| Crystal | Space group | Case | Theory | Result | experiment |
|---|---|---|---|---|---|
| fluorite CeO₂ | - | (111) surface, film 12.5 angstroms in thickness | DFT-HSE06 | theoretical E_g (direct) 3.677 eV | bulk CeO2 (fluorite, Fm-3m): smallest direct gap 3.37 eV (powder, diffuse reflectance) |
| AlAsSiS | P3m1 | sheet, 2 layers | HSE06+D3 | theoretical E_g (direct) 2.519 eV; m_h* (harmonic average over directions) 0.177 m₀ | - |
| Rb2TlBr3 | Immm | (010) surface, 10.1 Å film | TM | theoretical E_g (direct) 3.935 eV | - |
| Al₂BP₃ | Imm2, #44 | (100) surface, film 9.0 angstroms in thickness | DFT-r2SCAN | theoretical E_g (direct) 1.400 eV | - |